Computed values

According to r²SCAN, Bi2Al4O9 (Pbam, #55) has a high-frequency dielectric constant ε_∞ (r2SCAN) of 3.95.
According to r²SCAN, CaCu2Si2 (I4/mmm, #139) has a calculated E_g of 0.00 eV.
According to r²SCAN, Ta2CoAl3 (R-3m, #166) has a maximum on-site magnetic moment of 1.16 μ_B, a magnetic polarization J of 0.00 T, a magnitude of the spin polarization at the Fermi level of 0.00 % and a FM stabilisation energy against the most favourable competing order of -48.4 meV per magnetic atom.
According to r²SCAN, an isolated Cu impurity in Ta4Al4Si2C9 (P-3m1, #164) has a Cu solution enthalpy of 1.88 eV, a copper solution energy E_sol at saturation of 2.04 eV, a Cu-induced volume change per dopant atom of -0.5 Å3 and a change in heat of solution ΔH_sol on going from the elemental reference to saturation of 0.16 eV.
According to HSE, PtThTe (P4/nmm, #129) has a calculated E_g of 0.00 eV.
According to r2SCAN+D4, Sb9Te (R-3m, #166) has a calculated E_g of 0.00 eV.
According to r2SCAN+rVV10, CuMg2ScTe4 (I-4, #82) has a bulk modulus K of 44 GPa.
According to r2SCANh, Sr3WO6 (P21/c, #14) has a volume per atom of 14.7 Å3/atom.
At the HSE level, HgTe7 (P3121, #152) shows a calculated E_g of 1.18 eV.
According to HSE, cubic BaSnO3 (Pm-3m) has a calculated lowest direct bandgap of 3.05 eV, a calculated E_g^SOC of 2.61 eV, a crystal density of 7.21 g/cm³ and an energy above the convex hull of competing phases of -27 meV/atom. Experiment gives it a smallest direct gap of 3.57 eV (cubic perovskite, single crystal, 300 K, STEM-EELS), a band gap of 3.1 eV (perovskite) and a density of 7.23 g/cm³ (calculated from lattice parameter).
According to r²SCAN, Cd2CoMnSi2O10 (P-1, #2) has a heat of formation of -2.00 eV per atom.
According to DD-r2SCANH with spin-orbit coupling, BaHgSe (P63/mmc, #194) has a DD-r2SCANH minimum direct gap minus fundamental gap of 0.00 eV.
At the HSE level, LiSi3As3 (P63/m, #176) shows a calculated E_g of 1.70 eV.
At the r²SCAN level, the (01-12) surface of Sc4Hf3ZrFe16 (R3m) shows a surface energy γ of 2.38 J m-2.
According to HSE, SnGeSi2 (I-42d) has a calculated E_g of 1.04 eV.
According to r2SCAN+rVV10, CsLiZn12Al2 (P-3m1, #164) has a crystal density of 5.83 g/cm³, an energy above the convex hull of competing phases of 44 meV/atom, a cohesive energy E_c of 1.91 eV per atom and a DOS(E_F) of 0.25 per eV per atom.